{"compound": "AlBN2", "space_group": "P-4m2", "method": "PBE+D3(BJ)", "remark": "doubtful", "harmonic mean of the directional hole effective masses [m_e]": 0.722}
{"compound": "Al2PtNi", "space_group": "P4/mmm", "method": "PBEsol", "speed of sound (shear waves, polycrystal) [km/s]": 2.411, "elastic-constant Debye temperature TD [K]": 342.5}
{"compound": "zinc-blende CdSe", "space_group": "F-43m", "system": "+0.8% biaxial strain in the (001) plane", "method": "PBEsol", "ρ [g/cm3]": 5.604, "average nearest-neighbor distance ⟨dNN⟩ [Å]": 2.641, "smallest first-neighbour distance of selenium [Å]": 2.641, "distance from selenium to the furthest atom in its first coordination sphere [Å]": 2.641, "strain perpendicular to the (001) plane [%]": -1.175, "observed": "unstrained CdSe (zincblende, F-43m): density = 5.74 g/cm³ (300 K)"}
{"compound": "CaF2", "space_group": "Fm-3m", "system": "-1% biaxial strain in the (001) plane", "method": "PBEsol", "CBM effective mass [m_e]": 0.55}
{"compound": "chalcopyrite LiGaTe2", "space_group": "I-42d", "method": "LDA", "harmonic mean of the directional hole effective masses [m_e]": 0.323}
{"compound": "Al2AsSb", "space_group": "P-4m2", "method": "PBEsol on HSE06 bands with spin–orbit coupling", "remark": "doubtful", "isotropically averaged hole mobility (T = 300 K) [cm²/(V s)]": 482.7, "basal-plane hole mobility at 300 K [cm²/(V s)]": 546.8, "hole drift mobility μp (∥ c, T = 300 K) [cm²/(V s)]": 354.5, "μh (strain-plane average, 300 K) [cm²/(V s)]": 546.8, "μp normal to the strained plane at 300 K [cm²/(V s)]": 354.5}
{"compound": "antiperovskite InNi3N", "method": "r2SCAN", "EPC constant λ": 0.252, "electron mean free path λ (300 K) [nm]": 11.04}
{"compound": "RuO2", "space_group": "P42/mnm", "system": "+1% uniaxial strain along [001]", "method": "r2SCAN", "mean atomic volume [Å3/atom]": 10.4, "observed": "unstrained RuO2 (P42/mnm): volume = 10.45 Å³/atom (diffraction)"}
{"compound": "ZnBeS2", "space_group": "P3m1", "system": "+3% biaxial strain in the (0001) plane, other dimensions held", "method": "PBEsol", "average nearest-neighbor distance ⟨dNN⟩ [Å]": 2.189, "smallest first-neighbour distance of zinc [Å]": 2.309, "distance from zinc to the furthest atom in its first coordination sphere [Å]": 2.331}
{"compound": "B2 InRh", "method": "PBEsol", "remark": "without LO-TO splitting", "highest Γ-point phonon frequency [1/cm]": 179}
{"compound": "ZB GaAs", "system": "-1.5% biaxial strain in the (001) plane", "method": "PBE+D4", "theoretical bandgap [eV]": 0.53, "observed": "unstrained GaAs (zincblende, F-43m): band gap = 1.43 eV"}
{"compound": "alpha-MoB2", "system": "at 4 GPa", "method": "PBEsol", "remark": "without LO-TO splitting", "highest Γ-point phonon frequency [1/cm]": 879}